Computed values

LDA gives HfTiO4 (space group I-4m2) a calculated band gap of 2.1 eV. As measured, HfTiO4 (orthorhombic, Pbcn) has an optical gap of 3.42 eV (film, annealed, indirect allowed transition, XPS Hf:Ti 0.38:0.62, optical absorption).
r²SCAN predicts that TiTa<sub>3</sub>Mo<sub>4</sub> (space group #35) (+0.5% equibiaxial strain in (010)) has a volume of 17 Å³ per atom.
PET-MAD-S 1.6 (machine-learned potential) predicts that SrZn<sub>2</sub>N<sub>2</sub> (space group #10) (uniaxially strained by -0.8% along [100]) has an energy relative to the unstrained cell of 0.328 meV/atom and a uniaxial stress, positive in tension of -0.885 GPa.
PBEsol predicts that yttrium sesquioxide (space group #60) has a shear modulus (Hill average) of 69.60 GPa and a Young's modulus (Hill average) of 181.9 GPa. Experiment gives Y2O3 (Ia-3) a shear modulus of 65 GPa and a Young's modulus of 176 GPa (polycrystal, compiled measured moduli).
PBE+D3(BJ) predicts that BiTaSe<sub>4</sub> (space group #187) (-1.5% equibiaxial strain in (0001)) has a density of states within about 0.2 eV of the Fermi level of 0.739 states/eV per atom, an energy relative to the unstrained cell of 4.600 meV/atom and a mean in-plane stress, positive in tension of -1.920 GPa.
rev-vdW-DF2 predicts that ReMo<sub>3</sub>SSe<sub>7</sub> (space group #156) (remark: doubtful: it includes the strain energy of another functional's geometry) has a formation energy of -0.5 eV per atom.
PBEsol gives CsAu<sub>3</sub>SbCl (space group #156) a hole mass (harmonic mean over directions) of 0.317 m_e.
MACE-MPA-0 (machine-learned potential) gives HfGe<sub>3</sub>O<sub>8</sub> (space group #38) a volume of 11 Å³ per atom.
GFN1-xTB (tight binding) gives copper diiodide (space group #123) a volume of 37 Å³ per atom.
r²SCAN gives WNi (space group P4/mmm) (-1.6% biaxial strain in the (001) plane) a volume of 13 Å³ per atom.
PBEsol gives Ba2TaRuO6 (space group P4/mmm) (-3% uniaxial strain along [100], other dimensions held) a magnetic moment of 0.0 μB per atom.
PET-MAD-S 1.6 (machine-learned potential) predicts that α-zirconium (-3.6% equibiaxial strain in (0001)) has a lowest optical phonon at the zone centre (negative if imaginary) of 77.99 cm⁻¹.
PET-OMAD-S (machine-learned potential) predicts that K3Sb (space group P63/mmc) (at 3 GPa) (remark: without LO-TO splitting) has a highest zone-center phonon of 168 cm⁻¹.
r2SCAN+rVV10 predicts that MgZnO<sub>2</sub> (space group #156) has a volume of 12 Å³ per atom.
r²SCAN predicts that AgBiF<sub>4</sub> (space group #65) has an electron effective mass of 0.82 electron masses.
PBE predicts that Sn<sub>4</sub>SiGeAs<sub>8</sub> (space group #6) has a density of states within about 0.4 eV of the Fermi level of 0.327 states/eV per atom.
PBEsol gives Fe<sub>5</sub>Co<sub>4</sub>Ni (space group #65) (+1.6% equibiaxial strain in (001)) a volume of 11 Å³ per atom.
SevenNet-l3i5 (machine-learned potential) gives HfV2MoN4 (space group P2/m) a volume of 10 Å³ per atom.
PBEsol gives Ga<sub>2</sub>SbCl (space group #166) a density of states within about 0.2 eV of the Fermi level of 0.464 states/eV per atom and a mean Fermi velocity of 5.564 10⁵ m/s.
LAK predicts that Ni3Cu3Sn2 (space group Amm2) (+2.4% biaxial strain in the (100) plane) has a calculated band gap of 0.0 eV.
LDA gives Ba<sub>2</sub>TiVS<sub>6</sub> (space group #164) (+1.5% equibiaxial strain in (11-20)) a volume of 21 Å³ per atom.
LDA predicts that CoNi (space group #227) has a magnetic moment of 1.1 μB per atom. Measurements on CoNi (alloy, Fm-3m) find a saturation moment per atom of 1.235 μB (magnetic induction).
PBE predicts that Y<sub>2</sub>MoN<sub>2</sub>O<sub>2</sub> (space group #187) (at 2.5 gigapascals) has a lattice constant a of 3.371 Å, a lattice constant c of 9.667 Å, a density of 5.826 g/cm³, a mean distance to the nearest neighbour of 2.166 Å and a mean distance from the Y site to its 6 nearest neighbours of 2.377 Å.
r²SCAN gives lead zirconate titanate 50/50 (space group #123) a hole mass (harmonic mean over directions) of 0.473 m_e.